Calculated properties

With r2SCAN+rVV10, we obtain for KAgSiAs2 (No. 67) a volume of 26.9 Å³/atom.
Calculations on FrRbBr2 (No. 166) with r2SCAN+rVV10 yield a volume of 44.8 Å³/atom.
With r2SCAN, we obtain for Sr3Ag2 (No. 127) a volume of 34.7 Å³/atom. Experiment gives Sr3Ag2 (R-3) a volume of 35.54 Å³/atom (diffraction).
With r2SCAN, we obtain for Ra2PdH6 (No. 64) a volume of 15.8 Å³/atom.
Calculations on Ca4MgAg3 (No. 123) with r2SCAN yield a volume of 26.4 Å³/atom.
Calculations on ZrNb7 (No. 166) with r2SCAN yield a volume of 18.6 Å³/atom.
Calculations on NaPb2PuCl8 (P2/m) with r2SCAN+rVV10 yield a volume of 29.9 Å³/atom.
With r2SCAN, we obtain for TaAu5 (C2/m) a volume of 17.6 Å³/atom.
Calculations on C11H11F2NO3 (No. 4) with r2SCAN+rVV10 yield a volume of 9.3 Å³/atom.
With r2SCAN+U, we obtain for Tl2VF6 (No. 71) a volume of 17.2 Å³/atom.
Calculations on ScHf3Mo8 (No. 160) with r2SCAN yield a volume of 17.9 Å³/atom.
Calculations on Na3YNp2S6 (No. 12) with r2SCAN yield a volume of 23.6 Å³/atom.
With r2SCAN, we obtain for Ce3MnAlS7 (No. 173) a volume of 22.5 Å³/atom.
Calculations on In7Sn4Bi (No. 12) with r2SCAN yield a volume of 27.5 Å³/atom.
With r2SCAN, we obtain for La2In8Sn (No. 123) a volume of 28.1 Å³/atom.
With r2SCAN, we obtain for Mn2Pd5Cu (No. 139) a volume of 14.4 Å³/atom.
With r2SCAN+rVV10, we obtain for C14H8ClCuN4 (No. 13) a volume of 10.0 Å³/atom.
With r2SCAN, we obtain for La6ZnGa3 (No. 11) a volume of 28.3 Å³/atom.
With r2SCAN, we obtain for Y4Ag (No. 139) a volume of 29.7 Å³/atom.
With r2SCAN, we obtain for MgNi2Ga (No. 225) a volume of 12.5 Å³/atom.
Calculations on MnIr5 (No. 8) with r2SCAN yield a volume of 14.1 Å³/atom.
Calculations on Y2NiPt3Si4 (No. 115) with r2SCAN yield a volume of 16.6 Å³/atom.
With r2SCAN, we obtain for AgPdIrF6 (No. 102) a volume of 14.4 Å³/atom.
With r2SCAN+rVV10, we obtain for Cs4PrAc3S8 (No. 166) a volume of 33.8 Å³/atom.
With r2SCAN, we obtain for Sc4Hf2Al3N3 (No. 15) a volume of 16.0 Å³/atom.
Calculations on CeSi3N5 (P212121) with r2SCAN yield a volume of 11.7 Å³/atom.
Calculations on Ag2SbBr5 (No. 8) with r2SCAN+rVV10 yield a volume of 31.3 Å³/atom.
With r2SCAN+rVV10, we obtain for TlAc3O3 (No. 12) a volume of 24.9 Å³/atom.
With r2SCAN, we obtain for SrCaAg2 (No. 51) a volume of 29.3 Å³/atom.
Calculations on YInBi2 (No. 123) with r2SCAN+rVV10 yield a volume of 27.9 Å³/atom.
With r2SCAN+rVV10, we obtain for Li4I3Br (No. 31) a volume of 30.1 Å³/atom.
With r2SCAN, we obtain for NdIrSi (P213) a volume of 21.2 Å³/atom.